Simulation summary

SrHg2Sn2 (I4/mmm) by DFT-HSE06 => theoretical VBM–CBM gap 0.00 eV
orthorhombic Ti₂Cr (#63), -2.4% strain applied along the [010] axis by TPSS => theoretical VBM–CBM gap 0.00 eV
tetragonal caesium lead bromide (CsPbBr₃) (#140) by SCAN+rVV10 => theoretical VBM–CBM gap 1.99 eV
HfNb3Ru2Zn2 (I4mm) by r2SCAN+SOC => theoretical VBM–CBM gap 0.00 eV
rhombohedral ordered Sn₀.₅Ge₀.₅Se₀.₅Te₀.₅ (#160), +3% (0001) biaxial strain by DFT-HSE06 => theoretical VBM–CBM gap 0.72 eV
monoclinic Zr₂CoNi (#11), under 4 GPa pressure by DFT (LDA) => theoretical VBM–CBM gap 0.00 eV
rhombohedral ordered In₀.₂Sc₀.₂Al₀.₆N (#160), +2.4% strain applied along the [0001] axis by DFT-r2SCAN => theoretical VBM–CBM gap 1.72 eV
tetragonal Hf₄RhIn (#123), -1.2% (001) biaxial strain by TASK => theoretical VBM–CBM gap 0.00 eV
tetragonal ordered Sc₀.₅Al₀.₅N (#123) by DD-r2SCANH => theoretical VBM–CBM gap 1.81 eV
monoclinic KIn₃F₄ (#6) by HISS+SOC => theoretical VBM–CBM gap 2.08 eV
rhombohedral HfSiC₂ (#160) by LAK => theoretical VBM–CBM gap 1.81 eV
monoclinic YHOSe (#11), (001) in-plane biaxial strain of -4.5%, no out-of-plane cell relaxation by DFT-HSE06 => theoretical VBM–CBM gap 2.80 eV
monoclinic Mo₂WMn₆Pt₃ (#12) by PBEsol+DMFT => theoretical VBM–CBM gap 0.00 eV
rhombohedral ScAlNAs (#160), using the GaAlNAs cell parameters by DFT-PBEsol => theoretical VBM–CBM gap 0.00 eV
Ag2AuSn2 (P3m1), on the lattice of Pd2AuSn2 by SOGGA => theoretical VBM–CBM gap 0.00 eV
rhombohedral ordered In₀.₇₅Al₀.₂₅P₀.₇₅Sb₀.₂₅ (#160), [0001], [112̄0] shear strain component = +3.38% by HISS => theoretical VBM–CBM gap 0.56 eV
Mg2Ge3S3Se2 (R-3m) by DFT-HSE06 => theoretical VBM–CBM gap 1.14 eV
orthorhombic NiSnSb (#31) by HSE12s => theoretical VBM–CBM gap 0.00 eV
tetragonal LaVO4 (I41/amd), at 1.5 GPa by DFT-PBEsol => theoretical VBM–CBM gap 3.04 eV [experiment: LaVO4 (monoclinic monazite, P21/c) at ambient pressure: band gap = 3.4 eV (powder, 300 K, diffuse reflectance)]
sphalerite (zinc monosulfide), -2% strain applied along the [001] axis by r2SCANh => theoretical VBM–CBM gap 3.34 eV [experiment: unstrained ZnS (sphalerite, F-43m): band gap = 3.6 eV (at Γ)]
tetragonal ordered Cs₀.₅Li₀.₅I (#129), +1.5% strain applied along the [001] axis by evGW0@r2SCAN => theoretical VBM–CBM gap 5.83 eV
tetragonal cadmium carbodiimide (CdCN₂) (#122), using the ZnCN₂ cell parameters by DFT-r2SCAN (remark: doubtful: a control may not isolate what it is meant to, or may not be quite as described) => theoretical VBM–CBM gap 2.80 eV
Zr4PdAu (I422) by DFT-HSE06 => theoretical VBM–CBM gap 0.00 eV
wurtzite cadmium monosulfide (#186), -2.25% strain along the [11̄00] axis, no transverse cell relaxation by WC => theoretical VBM–CBM gap 0.99 eV [experiment: unstrained CdS (greenockite, P63mc): band gap = 2.4 eV]
tetragonal Mo₄N₃ (#139) by DFT-PBEsol => theoretical VBM–CBM gap 0.00 eV
Bi4SSe3Te2 (R3m) by rVV10 => theoretical VBM–CBM gap 0.39 eV
AlP (P42/mnm), +3% biaxial strain in the (100) plane by DFT-HSE06 => theoretical VBM–CBM gap 2.10 eV [experiment: unstrained AlP (F-43m): band gap = 2.45 eV (300 K)]
tetragonal TiGeO₄ (#119) by GW (G0W0 from PBE) => theoretical VBM–CBM gap 4.32 eV
rhombohedral RhCo₂Al₄ (#166) by r2SCAN+SOC => theoretical VBM–CBM gap 0.00 eV
rhombohedral BaBi₂S₄ (#166) by DFT (LDA) => theoretical VBM–CBM gap 0.70 eV
ZnHfN2 (I-42d) by QSGW => theoretical VBM–CBM gap 3.85 eV
Sr2ScRuO6 (Fm-3m) by rMS-RPBEl (remark: not the ground state) => theoretical VBM–CBM gap 0.33 eV